Computed values

LaRhBN (space group P4/nmm)
functional: vdW-DF-cx
electronic density of states near the Fermi level (within about 0.4 eV): 0.218 states/eV per atom

LiPd4In (space group F-43m)
functional: PET-MAD-S 1.6 (machine-learned potential)
ΔHf: -0.31 eV atom⁻¹

LaYTa2O8 (space group P2/c), superlattice with a 2 + 2 repeat
functional: BLYP
average electron effective mass: 1.94 m_e

CoPt2NiAl4 (space group Pmmm)
functional: optB88-vdW
electronic density of states near the Fermi level (within about 0.4 eV): 0.460 states/eV per atom
electron spin polarization in an energy window around EF: -7.31 %
largest single-site spin moment (m_max): 0.539 Bohr magnetons

SmBiO2Br2 (space group P4mm), superlattice with a 1 + 1 repeat
functional: r2SCAN+D3(BJ)
ΔHf: -2.24 eV atom⁻¹

TaNb2In (space group P2/m), superlattice with a 1 + 1 repeat
functional: r2SCAN+SOC
remark: doubtful: it includes the strain energy of another functional's geometry
ΔHf: 0.19 eV atom⁻¹

Ti3Te (space group Cmcm)
functional: r2SCAN
electronic density of states near the Fermi level (within about 0.4 eV): 0.891 states/eV per atom

SiGeS4 (space group Pc), superlattice with a 2 + 2 repeat
functional: G0W0+BSE
binding energy of the first direct exciton: 0.684 eV
spectral position of the lowest-energy bright exciton: 3.916 eV
refractive index at 589 nm including excitonic effects: 2.396

VPd2 (space group Immm)
functional: r2SCAN
electronic density of states near the Fermi level (within about 0.4 eV): 0.798 states/eV per atom
Voigt–Reuss–Hill shear modulus: 81.42 GPa
Young's modulus (Voigt–Reuss–Hill average): 216.7 GPa
Poisson's ratio (Hill): 0.331
longitudinal acoustic velocity (polycrystalline average): 5.575 km/s
transverse wave speed cT in a polycrystalline solid: 2.805 km/s

Zr4CuAs (space group P4/mcc)
functional: PBEsol
electronic density of states near the Fermi level (within about 0.4 eV): 0.901 states/eV per atom

Sr4CdInSi2 (space group Pmm2), superlattice with a 2 + 2 repeat
functional: r2SCAN
ΔHf: -0.46 eV atom⁻¹

SrH2S2, two-dimensional (2D) nanosheet
functional: HSE06+D3
valence band maximum below the vacuum level: 6.02 eV

wurtzite zinc sulphide
functional: r2SCAN+rVV10
average electron effective mass: 0.20 m_e
experiment: electron mass = 0.28 m_e (experimental value quoted from Madelung's 1992 compilation)

Eu2HFCl2 (space group P-4m2), superlattice with a 1 + 1 repeat
functional: HSEsol
total magnetic moment per atom: 2.33 μB per atom

Cu5Au5Sn2 (space group P2), 1 + 1 superlattice
functional: r2SCAN
electronic density of states near the Fermi level (within about 0.4 eV): 0.278 states/eV per atom

BaAgBi (space group P63/mmc)
functional: PBEsol
volume per atom: 31.9 Å³/atom
experiment: volume = 32.17 Å³/atom (293 K, diffraction)

kotulskite (palladium monotelluride)
functional: r2SCAN
ΔHf: -0.36 eV atom⁻¹
experiment: formation enthalpy = -37.7 kJ/mol (kotulskite, 298.15 K)

Rh3Co (space group Pm-3m)
functional: TM
electronic density of states near the Fermi level (within about 0.4 eV): 1.319 states/eV per atom
electron spin polarization in an energy window around EF: -8.53 %
largest single-site spin moment (m_max): 1.942 Bohr magnetons

Hf3Zr3GeBi2 (space group P-6), superlattice with a 1 + 1 repeat
functional: PET-MAD-S 1.6 (machine-learned potential)
Voigt–Reuss–Hill shear modulus: 39.40 GPa
Young's modulus (Voigt–Reuss–Hill average): 104.7 GPa
C11: 146.9 GPa
C12: 86.00 GPa
C13: 79.65 GPa
C33: 133.7 GPa

Cu2CrSbTe4 (space group R-3m), superlattice with a 2 + 2 repeat
functional: LDA
largest single-site spin moment (m_max): 3.211 Bohr magnetons

Y2H2ClI3 (space group P3m1)
functional: MGGAC
harmonic average of the effective mass of holes over crystal directions: 1.202 m_e

vanadium disilicide (space group I4/mmm)
functional: rMS-RPBEl
electronic density of states near the Fermi level (within about 0.4 eV): 0.419 states/eV per atom

VAg2 (space group C2/m)
functional: LAK
remark: doubtful: it includes the strain energy of another functional's geometry
ΔHf: 0.53 eV atom⁻¹

ScTe (space group P63/mmc)
functional: HSE06
ΔHf: -1.31 eV atom⁻¹

A15 Cr3Pt
functional: optB86b-vdW
electronic density of states near the Fermi level (within about 0.4 eV): 1.390 states/eV per atom

Hf4AgHgN2 (space group P-3m1), superlattice with a 2 + 2 repeat
functional: r2SCAN
ΔHf: -1.00 eV atom⁻¹

Cs2LuScTe4 (space group R-3m), superlattice with a 1 + 1 repeat
functional: r2SCAN+D3(BJ)
volume per atom: 36.5 Å³/atom

InBiSe2 (space group R-3m)
functional: PET-OMAD-S+D3(BJ) (machine-learned potential)
volume per atom: 26.0 Å³/atom

InGa2AsPSb (space group Pmm2), 1 + 1 superlattice
functional: r2SCAN
ΔHf: -0.32 eV atom⁻¹

Mn2Fe4SnSi (space group P4/nmm), superlattice with a 2 + 2 repeat
functional: PBEsol
volume per atom: 11.6 Å³/atom

LaNb2Si2C (space group P4/mmm)
functional: HSE06
remark: doubtful: it includes the strain energy of another functional's geometry
ΔHf: -0.71 eV atom⁻¹

Nb2Al3Pt3 (space group Pmmn), superlattice with a 2 + 2 repeat
functional: PET-MAD-S 1.6 (machine-learned potential)
Voigt–Reuss–Hill shear modulus: 81.19 GPa
Young's modulus (Voigt–Reuss–Hill average): 209.6 GPa
Poisson's ratio (Hill): 0.291
longitudinal acoustic velocity (polycrystalline average): 4.933 km/s
transverse wave speed cT in a polycrystalline solid: 2.679 km/s
ΘD (elastic): 355.9 K